CuCrO2F2 (space group P21/m) by PBE+U -> unit cell dimension a 6.320 angstrom, b-axis length 3.730 angstrom, cell length c 6.588 angstrom, conventional unit cell angle β 112.2 deg
Mn8TlO13 (space group R-3) by PBE+U -> unit cell dimension a 7.852 angstrom, cell length c 14.45 angstrom
beta-MgCl2, +1% biaxial strain in the (0001) plane by r²SCAN+D3(BJ) -> unit cell dimension a 3.656 angstrom, D_calc 2.357 g/cc, average nearest-neighbor distance 2.508 angstrom, min. Cl–1NN distance 2.508 angstrom, distance from Cl to its farthest first-shell neighbor 2.508 angstrom, lattice strain Δd/d0 of the (0001) planes -0.593 % [measured: unstrained MgCl2 (P-3m1): a = 3.641, c = 5.927 Å (diffraction); unstrained MgCl2 (R-3m): density 2.325 g/cm³ (298 K)]
TaNbS2F4 (space group P4/mmm) by GGA-PBEsol -> unit cell dimension a 4.051 angstrom, cell length c 9.344 angstrom, D_calc 4.483 g/cc, average nearest-neighbor distance 2.099 angstrom, min. Nb–1NN distance 2.026 angstrom, distance from Nb to its farthest first-shell neighbor 2.026 angstrom
Nb4BPTe2 (space group P-3m1), +0.75% biaxial strain in the (0001) plane by GGA-PBE -> unit cell dimension a 3.635 angstrom, cell length c 12.75 angstrom, D_calc 7.612 g/cc, average nearest-neighbor distance 2.521 angstrom, min. P–1NN distance 2.430 angstrom, distance from P to its farthest first-shell neighbor 2.430 angstrom
Pb2ZrTiO6 (space group P4/mmm) by GGA-PBEsol -> unit cell dimension a 4.048 angstrom, cell length c 8.020 angstrom, D_calc 8.205 g/cc, average nearest-neighbor distance 2.140 angstrom
Na2VGe3O9 (space group P63/m) by PBE+U -> unit cell dimension a 6.741 angstrom, cell length c 10.43 angstrom
K2CuAs (space group Cmcm), at 3 GPa by GGA-PBE -> unit cell dimension a 9.755 angstrom, b-axis length 7.446 angstrom, cell length c 5.674 angstrom, D_calc 3.492 g/cc, average nearest-neighbor distance 2.818 angstrom, min. Cu–1NN distance 2.335 angstrom